Calculated properties

trigonal W₃MoB₄Se₁₁S (P3̄m1) / r²SCAN+rVV10 / atomic volume 18.9 Å3/atom
Tm4HfN5 (I4/m) / r²SCAN / atomic volume 13.1 Å3/atom
monoclinic MnZrF₆·5H₂O (C2) / r²SCAN+U+rVV10 / atomic volume 9.2 Å3/atom
rhombohedral SrYAlTiO₆ (R3) / r²SCAN / atomic volume 11.0 Å3/atom
rhombohedral Na₂Sn₂Br₃Cl₃ (R3) / r²SCAN+rVV10 / atomic volume 30.6 Å3/atom
Fe2CoRh (Pmma) / r²SCAN / atomic volume 12.5 Å3/atom
tetragonal Nb₅AlSn₂ (I4/mcm) / r²SCAN+rVV10 / atomic volume 18.4 Å3/atom
epsilon-MoO₃ / rev-vdW-DF2 / atomic volume 12.9 Å3/atom; vs measured: MoO3 (Pnma): volume 12.69 Å³/atom (diffraction)
orthorhombic GeTe (Pnma) / r²SCAN / atomic volume 29.9 Å3/atom; vs measured: GeTe (Fm-3m): volume 26.81 Å³/atom (diffraction)
rutile (TiO₂) / HSE06+D3 / atomic volume 10.1 Å3/atom; vs measured: volume 10.41 Å³/atom (diffraction)
orthorhombic InSnSbS₅ (Pnma), spin-unpolarized / r²SCAN+rVV10 / atomic volume 24.8 Å3/atom
Na2SnGeBr6 (R3) / r²SCAN+rVV10 / atomic volume 32.0 Å3/atom
MgZn4Te5 (P3m1) / r²SCAN+rVV10 / atomic volume 29.1 Å3/atom
orthorhombic PtGa (Pnma) / r²SCAN / atomic volume 16.8 Å3/atom
triclinic BeAl₂SiO₆ (P1̄) / r²SCAN / atomic volume 8.6 Å3/atom
monoclinic KNa₅V₂O₂S₆ (P2₁/m) / HSE06 / atomic volume 22.5 Å3/atom